Within DD-r2SCANH with spin-orbit coupling, NbAlLaKO6 (F-43m) is found to have a theoretical band gap of 5.09 eV.

Within HSE06+D3, ordered ZnSn0.5Si0.5P2 (I-4) is found to have a theoretical band gap of 1.99 eV.

Cs3KRe2N6 (C2/m) was studied in DD-r2SCANH with spin-orbit coupling, where its theoretical band gap equals 3.18 eV.

Within HSE06, Cs4Ba3BiC4O12SeF3 (Pm) is found to have a theoretical band gap of 1.78 eV.

Within HSE06, Ti2Ac2O7 (Pnma) is found to have a theoretical band gap of 4.33 eV.

Within r²SCAN, Tc7C (P21) is found to have a theoretical band gap of 0.00 eV.

Within HSE06, Au3La3Sb4 (I-43d) is found to have a theoretical band gap of 0.91 eV. Experiment gives Au3La3Sb4 (I-43d) a band gap of 0.15 eV (polycrystal, optical reflectivity).

Within r²SCAN, Mn9CoZn2N12 (P3m1) is found to have a theoretical band gap of 0.00 eV.

VBe2N3 (Cmc2_1) was studied in an optimally tuned hybrid, where its theoretical band gap equals 2.85 eV.

Within HSE06, ReO3F (P2/c) is found to have a theoretical band gap of 4.53 eV.

Within HSE06, Ta2ZnBa3O9 (P-3m1) is found to have a theoretical band gap of 4.99 eV.

Within r2SCAN+rVV10, CsSi3As3 (Pmn2_1) is found to have a theoretical band gap of 0.93 eV.

Within HSE06, GaIrSi6 (R-3m) is found to have a theoretical band gap of 0.00 eV.

CaB2O4-I was studied in r²SCAN, where its theoretical band gap equals 5.98 eV.

Within HSE06, SOF2 (P2_12_12_1) is found to have a theoretical band gap of 6.67 eV.

Sn3In (P-4m2) was studied in r²SCAN, where its theoretical band gap equals 0.00 eV.

Within HSE06, CsNa2Be6(BO3)5 (C2) is found to have a theoretical band gap of 6.19 eV.

Within optB86b-vdW, K8CsBr (P3m1) is found to have a theoretical band gap of 0.00 eV.

Within HSE06, WBaO4 (I4_1/amd) is found to have a theoretical band gap of 6.09 eV.

CdZnP4 (Pna21) was studied in HSEsol, where its theoretical band gap equals 1.92 eV.

Within HSE06, ZnBaP2Se6 (P312) is found to have a theoretical band gap of 2.68 eV.

UKS3 (P6_3/mmc) was studied in HSE06, where its theoretical band gap equals 1.69 eV.

Nb3Al7Ga4MgO24 (Cm) was studied in HSE06, where its theoretical band gap equals 2.12 eV.

Within r²SCAN, Th4C3Sb (R-3m) is found to have a theoretical band gap of 0.00 eV.

Within HSE06, RbSi3As3 (Pmn21) is found to have a theoretical band gap of 1.41 eV.

CaGe5P6Se17S (Pc) was studied in HSE06, where its theoretical band gap equals 2.33 eV.

Within HSE06, TeO2 (P4_12_12) is found to have a theoretical band gap of 4.66 eV. In the lab, TeO2 (P41212) shows an optical gap of 3.69 eV (from a Tauc plot for an indirect gap, at room temperature, by diffuse reflectance, on a powder).

Within r²SCAN, BeO (P6_3mc) is found to have a theoretical band gap of 8.51 eV. In experiments on BeO (wurtzite, P63mc), the band gap is 10.6 eV.

Within HSE06, SnRu3W3Ta2Ti (P4/nmm) is found to have a theoretical band gap of 0.00 eV.

HfBeO3 (R-3c) was studied in HSE06, where its theoretical band gap equals 6.41 eV.

Within HSE06, Ge2SiI6 (R-3) is found to have a theoretical band gap of 2.36 eV.

Within DD-RSH-CAM with spin-orbit coupling, Be4HgI10 (I-4) is found to have a theoretical band gap of 5.13 eV.